First-principles data

HSE06 gives the (100) surface of Rh4Zn3Sb (I4/mmm) (8.6 Å film) a D(E) averaged from about 0.2 eV below to about 0.2 eV above E_F of 0.280 states/eV per atom.
LDA predicts that an isolated sheet of Ca2PbI6 (P-31m, #162) (layer count 2) has a conduction-band effective mass of 0.77 mₑ.
HSE06 predicts that the (1 1 0) face of Sb3Te2Se2 (C2/m, #12) (12.2 Å thick film) has a work function φ of 4.18 eV.
vdW-DF3-opt1 gives Se substituting for P in Mo5B2P (Fmmm) (1 in 4) (remark: doubtful: it includes the strain energy of another functional's geometry) an energy of substitution of 2.20 eV.
PBEsol gives the (100) surface of matlockite-type BaFI (P4/nmm) (6.9 Å film) an electron affinity (EA) of 1.57 eV.
PET-MAD-S 1.6 (machine-learned potential) predicts that Pb substituting for Ga in InGa4Sb5 (I-4) (1 in 12) has an energy of substitution of 0.97 eV.
LDA predicts that ZrTi3C2 (P-3m1, #164) has a D(E) averaged from about 0.4 eV below to about 0.4 eV above E_F of 0.887 states/eV per atom.
rVV10 predicts that Pb2CdO2I2 (C2/m, #12) has a conduction-band effective mass of 0.44 mₑ.
r²SCAN gives the (100) surface of GeSc2Te4 (I-4m2) (8.7 Å film) a valence band maximum below the vacuum level of 4.85 eV.
BEEF-vdW gives the (1 0 1) face of Ta4PtNi (P4/mcc, #124) (7.8 Å thick film) (remark: doubtful: it includes the strain energy of another functional's geometry) a surface energy γ of 2.64 J/m2.
PBEsol gives NbCu2Zn3 (P4/mmm, #123) an enthalpy of formation of -0.10 eV per atom.
r²SCAN+rVV10 predicts that the (0 1 0) face of CsTlTeSe2 (C2/m, #12) (10.7 Å thick film) has a computed electronic band gap of 1.03 eV.
HSE03 gives a lanthanum substitutional on yttrium (La_Y) in Y3Sc2Sb3 (P6_3/mcm, #193) (x_La = 16.7%) a D(E) averaged from about 0.4 eV below to about 0.4 eV above E_F of 0.698 states/eV per atom.
r²SCAN predicts that V2Al3 (Cmcm) has an enthalpy of formation of -0.16 eV per atom.
HSE06+D3(BJ) gives a tin substitutional on antimony (Sn_Sb) (site 2 of 2) in AuSb4Te7 (P-3m1, #164) (sublattice concentration 1/12) a D(E) averaged from about 0.4 eV below to about 0.4 eV above E_F of 0.310 states/eV per atom.
r²SCAN+rVV10 gives Ag2CdSiS4 (Pmn21) a computed maximum gap around the Fermi energy of 1.465 eV and a computed HOMO-LUMO energy gap ΔE_HL of 1.465 eV. Experimentally, Ag2CdSiS4 (Pmn21) has a band gap of 2.56 eV (powder, diffuse reflectance).
MACE-MPA-0 (machine-learned potential) predicts that CaSnZnCdO4 (Pm, #6) has a volume of 16.6 Å^3/atom.
rMS-RPBEl predicts that the (11-20) face of Hg3S2Se (P3m1, #156) (4.2 Å thick film) (remark: doubtful: it includes the strain energy of another functional's geometry) has a surface energy γ of -0.01 J/m2.
TM gives the (11-20) face of RbBiF6 (R-3, #148) (15.7 Å thick film) a valence band maximum below the vacuum level of 9.72 eV.
PBEsol+DMFT predicts that the (10-10) face of RuAl6Si2 (P-62m, #189) (11.7 Å thick film) has a long-time d-shell moment in the paramagnet (maximum over sites) of 0.028 μ_B, a max. d-shell μ_inst of 1.346 μ_B and a quasi-particle mass in units of the bare band mass of 1.023.
PBEsol predicts that the (1 0 0) face of Cs2MgBr4 (I4/mmm, #139) (8.0 Å thick film) has a valence band maximum below the vacuum level of 5.35 eV.
HISS gives a tin substitutional on indium (Sn_In) in Mg2La3In (C2/m, #12) (sublattice concentration 1/4) a D(E) averaged from about 0.4 eV below to about 0.4 eV above E_F of 0.726 states/eV per atom.
TM gives CrPt3 (P6_3/mmc, #194) a volume of 14.5 Å^3/atom. Experiment gives CrPt3 (Pm-3m) a volume of 14.52 Å³/atom (diffraction).
SG4 predicts that an antimony substitutional on silicon (Sb_Si) in V4C2Si (Cmcm, #63) (sublattice concentration 1/6) has a D(E) averaged from about 0.4 eV below to about 0.4 eV above E_F of 0.641 states/eV per atom.
r²SCAN+SOC gives a neutral scandium-site vacancy (V_Sc) in ScTiSnN (P-3m1, #164) (supercell size: 32 atoms) a D(E) averaged from about 0.4 eV below to about 0.4 eV above E_F of 0.540 states/eV per atom.
WC gives a neutral aluminum vacancy (V_Al) (site 1 of 2) in dhcp Al (36-atom host supercell, chemical potentials taken from the elemental phases) (remark: doubtful: it includes the strain energy of another functional's geometry) a formation energy of 0.66 eV.
r²SCAN gives PbO (P2_12_12_1, #19) a computed E_g^dir of 2.490 eV. When PbO (P4/nmm) is measured, the smallest direct gap is 2.84 eV (300 K, optical absorption).
PBEsol predicts that neutral tin on the platinum site (Sn_Pt) (site 3 of 3) in Sr2Pt4Ga3Sn (P-4m2, #115) (30-atom host supercell, chemical potentials taken from the elemental phases) (remark: doubtful) has a formation energy of 1.31 eV.
r²SCAN predicts that a vanadium substitutional on molybdenum (site 2 of 4) in TaMo7 (R-3m, #166) (sublattice concentration 1/28) has an a of 4.471 Å, a cell length c of 21.89 Å, a mean dopant-site bond length (CN = 8) of 2.726 Å and a ΔV/V (per-atom volumes) of -0.528 %.
r²SCAN+SOC gives a lanthanum substitutional on yttrium (La_Y) in Y2FePt3Si4 (C222, #21) (sublattice concentration 1/6) (remark: doubtful: it includes the strain energy of another functional's geometry) an energy of substitution of 0.22 eV.
AM05+U gives BaSrCuSi2O7 (P2_1, #4) a net magnetization of 0.08 μB per atom.
r²SCAN+rVV10 predicts that a chlorine substitutional on bromine (Cl_Br) (next to 3 Sc and 1 Y) in Y2Sc2BBr5 (C2/m, #12) (sublattice concentration 1/15) has a D(E) averaged from about 0.4 eV below to about 0.4 eV above E_F of 0.381 states/eV per atom.